Computed values

r²SCAN+D3(BJ)-ATM run on Mg-Sc-Rh compound Mg3Sc4Rh [No. 123], Va_Sc (q = 0) (13-fold site), 32 atoms/cell finished: density of states within about 0.4 eV of the Fermi level = 0.805 states/eV per atom, spin polarisation near the Fermi level = 11.74 %, largest spin moment on one atom = 0.460 μB
GGA-PBEsol run on tetragonal Fe2B [I4/mcm] finished: density of states within about 0.4 eV of the Fermi level = 0.875 states/eV per atom, spin polarisation near the Fermi level = -4.61 %, largest spin moment on one atom = 1.690 μB; vs measured: ordered moment = 1.9 μB (tetragonal CuAl2-type, for Fe)
r²SCAN+SOC run on Ti3Ir2NiAl3 [P-62m] finished: density of states within about 0.4 eV of the Fermi level = 0.378 states/eV per atom
HSE06 hybrid DFT run on Hf4NiGe4 [C2/m], W substituting for Hf (14-fold site), 1 in 12 finished: density of states within about 0.4 eV of the Fermi level = 0.327 states/eV per atom